Simulation summary

HSE06+D3 predicts that BiSbSe3 (Pnma) has a magnetization M of 0.00 μB/atom.
r²SCAN+rVV10 predicts that zinc titanium niobium oxide (ZnTiNb2O8) (P2) has a splitting between the lowest and next conduction bands at the conduction band minimum of 0.58 eV, a minimum splitting between the top two valence bands near the VBM of 0.16 eV, a smallest principal effective mass of holes of 2.24 mₑ, a hole effective mass in the heaviest direction of 7.11 mₑ, an absolute VBM offset between spin channels of 0.00 eV and a vertical energy spacing from the valence band edge to the next band below of 0.35 eV.
r2SCAN gives the (310) surface of molybdenum nickel nitride (Mo3Ni2N) (P4132) (non-spin-polarized) a workfunction of 4.46 eV.
r2SCAN gives chalcopyrite MgGeP2 a m*_DOS,e of 1.32 mₑ, a valence-band DOS effective mass of 0.47 mₑ, an averaged hole mass from the r2SCAN meta-GGA of 0.48 mₑ, a smallest splitting between the lowest and next conduction bands near the conduction band minimum of 0.00 eV, an effective electron mass mn* in the direction of lowest mass of 0.40 mₑ and an effective electron mass mn* in the direction of largest mass of 0.54 mₑ.
the study of adsorption in HSE06+D4 (starting from r²SCAN's structures) predicts that the (111) surface of lanthanum ruthenium boride (LaRu2B2) (Fddd) has a hydrogen adsorption energy E_ads at the HSE06-D4 level of -1.04 eV.
r2SCAN predicts that the (10-12) surface of Y-Cu-Pb compound YCuPb (P63mc) has an E_surf of 1.10 J m⁻².
r²SCAN+rVV10 predicts that K2Sn2S3 (I213) has a magnetization M of 0.00 μB/atom.
r²SCAN+U gives Ga7AlMo8O32 (Fmm2) a crystal density of 5.89 g/cm³ and an energy relative to competing phases of 23 meV/atom.
r²SCAN+rVV10 gives barium lead oxide (BaPb3O4) (P-62c) an average volume per atom of 20.4 Å³/atom.
r²SCAN, against HSE06's band edges predicts that Rh on V's site in BaV8O21 (P-1) has a position of the defect's donor level below E_CBM of 1.59 eV, an acceptor ionisation energy (EA − EV) of 1.97 eV, a deepest defect energy level (above the VBM or below the CBM, whichever is closer) of 0.83 eV, a defect emission peak energy of 1.12 eV and a classical capture barrier height in the configuration coordinate diagram of 0.67 eV.
r2SCAN predicts that cesium copper zirconium selenide (CsCuZrSe3) (Cmcm) has a magnetization M of 0.00 μB/atom.
r2SCAN gives the (010) surface of BaCu2SnS4 (I222) an IP of 5.38 eV.
r2SCAN gives Sm3WO6(BO3) (P63) an average volume per atom of 12.5 Å³/atom.
r2SCAN gives the (103) surface of Tc2Al (I4/mmm) an E_surf of 2.81 J m⁻².
r2SCAN predicts that bismuth tantalum rhenium oxide (Bi12Ta3ReO28) (P1) has an average volume per atom of 14.9 Å³/atom.
HSE06 predicts that 2H-WS2 has a theoretical VBM–CBM gap of 1.57 eV. When it is measured, the band gap is 1.35 eV (2H).